First-principles data

Task: estimate the PET-OMat-S (machine-learned potential) result for RuPbGeTaO6 [F-43m].
Answer: V/N 12.7 Å^3/atom

Q: What does GGA-PBEsol give for Cs2AuF4 [I4/mmm] (+2.4% equibiaxial strain in (001))?
A: The V/N is 22.3 Å^3/atom.

Q: What does SevenNet-l3i5 (machine-learned potential) give for GaAl3O6 [R3] (-1.2% equibiaxial strain in (0001))?
A: The V/N is 8.9 Å^3/atom.

Q: What does EAM (force field) give for FeCoNi [I4mm] (+2% biaxial strain in the (100) plane)?
A: The V/N is 11.5 Å^3/atom.

Task: estimate the PET-OMAD-S (machine-learned potential) result for PbSiGe2 [P3m1] (+3% equibiaxial strain in (0001)).
Answer: V/N 27.2 Å^3/atom

Q: What does revTPSS give for LaAl2Ge2 [P-3m1]?
A: The V/N is 22.2 Å^3/atom.
Experiment gives it a volume of 22.43 Å³/atom (diffraction).

Q: What does SevenNet-0 (machine-learned potential) give for Cu2FeSiTe4 [Fmm2]?
A: The V/N is 26.9 Å^3/atom.

Task: estimate the r²SCAN result for Ba2PbSnO6 [I4/m] (at 6 gigapascals).
Answer: V/N 14.4 Å^3/atom

Task: estimate the DFT-LDA result for Ni4SiGe3 [Pmn21].
Answer: V/N 12.4 Å^3/atom

Q: What does GGA-PBE give for Nb7MoN8 [Pmm2] (+0.8% equibiaxial strain in (010))?
A: The V/N is 10.8 Å^3/atom.

Q: What does GGA-PBE give for Lu2VAl8 [P4/mmm]?
A: The V/N is 18.3 Å^3/atom.

Task: estimate the r²SCAN result for Mg7ZnO8 [Cmmm].
Answer: V/N 9.3 Å^3/atom

Task: estimate the SevenNet-l3i5 (machine-learned potential) result for Mg4CGe [P4/mmm].
Answer: V/N 17.5 Å^3/atom

Task: estimate the PBE+D3(BJ) result for trigonal selenium (+1.6% equibiaxial strain in (0001)).
Answer: V/N 25.0 Å^3/atom
Measurements on unstrained Se (P3121) find a volume of 26.10 Å³/atom (diffraction).

Task: estimate the SevenNet-0 (machine-learned potential) result for InGaAl2N4 [P-42m].
Answer: V/N 12.2 Å^3/atom

Task: estimate the GGA-PBE result for LiNiOS [R3m] (at 4 gigapascals).
Answer: V/N 11.0 Å^3/atom